Computed values

When Ag4CuAu3P4 in I-42m is calculated with DFT-HSE06, the atomic volume is 17.6 Å³/atom.

When Mo2S2SeTe in P3m1 is calculated with optB88-vdW, the atomic volume is 20.9 Å³/atom.

We ran DFT-r2SCAN on Cs2ThAu2Te4 in C2/m and found that its atomic volume is 39.2 Å³/atom.

We ran MACE-MPA-0 (machine-learned potential) on L12 MnPt3 in Pm-3m ((111) in-plane biaxial strain of +1%) and found that its atomic volume is 15.3 Å³/atom. When unstrained MnPt3 (Pm-3m) is measured, the volume is 14.80 Å³/atom (diffraction).

When Hf2ZrAgN in P4/mmm is calculated with DFT-PBEsol, the atomic volume is 17.0 Å³/atom.

We ran DFT-PBEsol on SrCa3Te2S2 in Cmmm (+1.5% biaxial strain in the (001) plane) and found that its atomic volume is 28.7 Å³/atom.

We ran DFT-HSE06 on wurtzite gallium monoarsenide ((11-20) in-plane biaxial strain of +1.5%) and found that its atomic volume is 23.5 Å³/atom. When unstrained GaAs (F-43m) is measured, the volume is 22.59 Å³/atom (diffraction).

When HgBiSb in P3m1 is calculated with DFT-PBEsol, the atomic volume is 29.1 Å³/atom.

We ran DFT-HSE06 on Cu2InGaS4 in I-4 (+1.5% uniaxial strain parallel to [110]) and found that its atomic volume is 20.3 Å³/atom.

When KScS2 in R-3m is calculated with DFT (LDA), the atomic volume is 21.4 Å³/atom. When it is measured, the volume is 22.76 Å³/atom (292 K, diffraction).

When NaLaAuSb in F-43m is calculated with WC, the atomic volume is 25.8 Å³/atom.

We ran DFT-HSE06 on BeZnHgTe3 in Cc and found that its atomic volume is 28.3 Å³/atom.

When BaCoIrO6 in P312 is calculated with DFT (LDA), the atomic volume is 13.4 Å³/atom.

We ran PET-MAD-S 1.6+D3(BJ) (machine-learned potential) on MgLaCuP2 in P3m1 ((11-20) in-plane biaxial strain of -0.8%) and found that its atomic volume is 20.0 Å³/atom.

We ran DFT-PBEsol on NaScTiPbO6 in R3 and found that its atomic volume is 12.0 Å³/atom.

When LiCu2BiS4 in I-42m ((001) in-plane biaxial strain of +1.5%) is calculated with DFT-HSE06, the atomic volume is 21.3 Å³/atom.